Computed values

We ran OFR2 on L12 Fe3Pt (space group Pm-3m) and found that its lattice constant a is 3.699 Å. In the lab, it shows a = 3.72 Å.
We ran r2SCAN+D3 on monoclinic BiRbGeS₄ (space group P2₁/c, No. 14) and found that its volume is 27.0 Å³ per atom. When BiRbGeS4 (P21/c) is measured, the volume is 27.41 Å³/atom (153 K, diffraction).
We ran PBE+D3 on calcite CaCO3 (space group R-3c) and found that its bulk modulus is 79 GPa. As measured, CaCO3 (R-3c) has a bulk modulus of 74.7 GPa (adiabatic).
We ran r2SCAN+D4 on B1 NaH and found that its lattice constant a is 4.781 Å. In the lab, it shows a = 4.89 Å (rock salt).
When RbBi2 (space group Fd-3m) is calculated with LAK, the longitudinal speed of sound is 2.34 km/s, the transverse speed of sound is 1.11 km/s and the Debye temperature is 109 K. Experimentally, RbBi2 (Fd-3m) has a Debye temperature of 127 K (single crystal, calorimetric, low-temperature specific heat).
We ran HISS on sulvanite NbCu₃S₄ (space group P4̄3m, No. 215) (on the r2SCAN structure) and found that its calculated band gap is 2.95 eV.
We ran B3LYP on zinc-blende CuBr and found that its electronic permittivity is 4.07. Experimentally, it has an electronic permittivity of 4.08 (zincblende).
When EuB6 (space group Pm-3m) is calculated with vdW-DF2, the volume is 10.5 Å³ per atom. Experiment gives it a volume of 10.51 Å³/atom (diffraction).
We ran rev-vdW-DF2 on orthorhombic SmCsGeSe₄ (space group P2₁2₁2₁, No. 19) and found that its lattice constant a is 6.721 Å, its lattice constant b is 7.091 Å and its lattice constant c is 18.300 Å. When SmCsGeSe4 (P212121) is measured, a = 6.707, b = 7.067, c = 18.334 Å (298 K, diffraction, on the paper's own axes).
We ran PBEsol on karrooite (MgTi2O5) (space group Cmcm) and found that its elastic constant C33 is 257 GPa, its elastic constant C44 is 78.8 GPa and its elastic constant C66 is 51.1 GPa.
We ran revPBE on InAgCs₂Cl₆ double perovskite and found that its lattice constant a is 10.908 Å. Experimentally, InAgCs2Cl6 (Fm-3m) has a = 10.481 Å (cubic double perovskite (elpasolite), powder XRD).
When orthorhombic Au₂V (space group Cmcm, No. 63) is calculated with OFR2, the spin moment of V is 1.96 μB.